Compound & Symmetry & Case & Functional & Remark & Result & measured \\
\hline
intermetallic VWNi$_{6}$ & P4/mmm & - & r²SCAN, from the Fermi surface & - & average unscreened plasma frequency 4.16 eV & - \\
Fe2 Si2 Tm1 & I4/mmm & - & r²SCAN+DMFT at 600 K with a fixed double counting & 4f levels left out & light transmittance τ$_{v}$ (metal film, thickness 10 nm, DMFT) 28 %; E$_{g}$ from paramagnetic DMFT optics 0.0 eV; ratio of DMFT to DFT optical spectral weight up to 0.5 eV 75 %; α$_{DMFT}$(λ = 5000 nm) 28.6 per μm; DMFT-calculated reflectivity R at λ = 5000 nm 85 %; solar absorptance α$_{s}$ of a planar surface (DMFT) 45.6 % & - \\
CdIn2GeN4 & I-42m & - & HSE06 with spin-orbit coupling & - & HSE06+SOC band gap 1.16 eV; HSE06 spin splitting at the valence band maximum 0.000 meV; HSE06 k-linear spin-splitting coefficient at the VBM 0.04 eV Å; Rashba contribution to the spin texture at the valence band edge (HSE06) 0.00 %; CBM spin splitting (HSE06) 0.000 meV; linear-in-k spin-splitting parameter of the conduction band edge from HSE06 0.02 eV Å & - \\
yttrium sulfide (Y$_{5}$S$_{6}$) & C2/m & - & r²SCAN+rVV10, for the best-conducting or the mean polarisation & - & energy of the first plasmon for the polarisation of highest conductivity or averaged over polarisations 2.19 eV & - \\
rubidium dysprosium chloride (RbDy$_{2}$Cl$_{7}$) & Pnma & - & r²SCAN+rVV10 & - & ρ 4.01 g/cm3; decomposition energy (negative if stable) -23 meV per atom & - \\
Ti$_{2}$BN (101) & Cmcm & - & r²SCAN+rVV10 & - & WF 3.67 eV & - \\
intermetallic RuBe$_{4}$ (110) & I4/m & - & r2SCAN meta-GGA & - & surface energy γ 1.70 J/m² & - \\
CsCa(CO$_{3}$)F & P-62m & - & HSE06 hybrid DFT & - & theoretical electronic band gap 6.38 eV & - \\
Sr$_{2}$CdO$_{2}$I$_{2}$ & C2/m & - & HSEsol & - & theoretical minimum direct energy gap 4.30 eV; ρ 5.41 g/cm3; decomposition energy (negative if stable) -45 meV per atom & - \\
RbTe & P63/mmc & - & r²SCAN+rVV10 & - & total magnetic moment per atom 0.00 μ_B/atom & - \\
barium phosphide (BaP$_{2}$) & P2$_{1}$/c & - & r²SCAN+rVV10 & - & maximum directional lattice thermal conductivity at room temperature from the Boltzmann transport equation with r2SCAN 0.85 W/m·K & - \\
Sn$_{5}$SbTe$_{4}$ & I4/mmm & - & G₀W₀@r²SCAN & - & hot-electron lifetime at 2 eV (G0W0) 15.0 fs; single-shot GW inelastic MFP of excited electrons at 2 eV 18.9 nm; single-shot GW inelastic MFP of excited electrons at 5 eV 2.3 nm; G0W0 quasiparticle lifetime of holes 2 eV below the Fermi level 11.4 fs; hole λ$_{inel}$ (2 eV, G₀W₀) 8.1 nm & - \\
Sc$_{7}$As$_{3}$Te$_{6}$ & C2/m & - & r²SCAN+rVV10 & - & total magnetic moment per atom 0.00 μ_B/atom & - \\
Y4TaN5 & I4 & - & r2SCAN meta-GGA & - & mean atomic volume 13.7 Å³ per atom & - \\
hafnium silicide (Hf$_{2}$Si) & I4/mcm & - & Ziman's formula (on r²SCAN's electron-phonon coupling, with PBEsol's spin-orbit correction) & - & phonon-limited TCR at room temperature (r2SCAN, including any SOC correction) 0.367 % per K & - \\
intermetallic BaAu$_{4}$Ga$_{4}$ & I4/m & - & r2SCAN meta-GGA & - & E$_{form}$ -0.47 eV atom⁻¹ & - \\
Li2SrBr4 & Pnma & - & HSE06 hybrid DFT & - & theoretical electronic band gap 5.41 eV & - \\
intermetallic Mg$_{4}$CuIn (110) & C2/c & - & r2SCAN meta-GGA & - & surface energy γ 0.69 J/m² & - \\
LT-ZrMo$_{2}$O$_{8}$ & - & - & r²SCANh & - & total (electronic + ionic) dielectric constant 11.5 & - \\
Ruddlesden-Popper Ca$_{3}$Ti$_{2}$O$_{7}$ & - & - & r2SCAN meta-GGA & - & mean atomic volume 11.9 Å³ per atom & - \\
NaNi3S3 & P63/m & - & r²SCAN+rVV10 & - & mean atomic volume 15.8 Å³ per atom & - \\
K$_{3}$SiTe$_{3}$ (001) & C2/m & - & r²SCAN+rVV10 & - & surface energy γ 0.35 J/m² & - \\
intermetallic LaPd$_{2}$Al$_{3}$ (11-20) & P6/mmm & - & r2SCAN meta-GGA & - & WF 3.88 eV & - \\
A-site-ordered perovskite CaCu$_{3}$Ti$_{4}$O$_{12}$ & - & - & r2SCAN meta-GGA & - & elastic shear modulus 123 GPa; elastic modulus 312 GPa & Young's modulus = 256 GPa (powder, instrumented indentation) \\
Ta5Ge3B & P63/mcm & - & r²SCAN+rVV10, for the best-conducting or the mean polarisation & above a zero of ε1 at 1.33 eV that is too damped to count & energy of the first plasmon for the polarisation of highest conductivity or averaged over polarisations 21.15 eV & - \\
alumotantite (AlTaO$_{4}$) & - & - & r2SCAN meta-GGA & - & bulk modulus B$_{0}$ 262 GPa & - \\
Zn$_{4}$Se$_{3}$S & Pmn2$_{1}$ & - & r²SCAN+rVV10 & - & theoretical electronic band gap 2.11 eV & - \\
ScNb2O6 & P42/mnm & element: O & r²SCAN, with a core hole & - & mean O 1s BE (with core hole) 530.63 eV; span of 1s XPS binding energies over all oxygen sites 0.00 eV & - \\
Ag2ZrAl & Fm-3m & - & r2SCAN meta-GGA & - & E$_{form}$ -0.17 eV atom⁻¹ & - \\
calcium gallium oxide (CaGa$_{2}$O$_{4}$) & P2$_{1}$ & - & r²SCAN+rVV10 & - & E$_{form}$ -2.49 eV atom⁻¹ & - \\
Te$_{2}$O$_{3}$F$_{2}$ & P-1 & - & r²SCAN+D4 & - & total magnetic moment per atom 0.00 μ_B/atom & - \\
CdInSbTe & R3m & temperature: 300, mass of: Cd, mass: 300.0 & Boltzmann equation in r²SCAN+rVV10, with Cd's mass set to 300 & - & orientation-averaged phonon thermal conductivity at room temperature from the Boltzmann transport equation using r²SCAN and a modified mass for one element 4.19 W/m·K; lattice thermal conductivity along the most conductive direction at room temperature (BTE, r2SCAN, atomic mass of one element changed) 4.61 W/m·K; lowest directional κ$_{L}$ at room temperature (r2SCAN, phonon BTE, mass of one element altered) 3.36 W/m·K; lattice thermal conductivity anisotropy κ$_{max}$/κ$_{min}$ at room temperature with one element's mass changed (BTE, r2SCAN) 1.37; mean phonon thermal conductivity of the isotopically pure crystal at room temperature from the Boltzmann transport equation in r2SCAN, with the mass of one element altered 4.26 W/m·K; average phonon linewidth-to-frequency ratio at room temperature from the r2SCAN Boltzmann transport equation with the mass of one element modified 1.50 % & - \\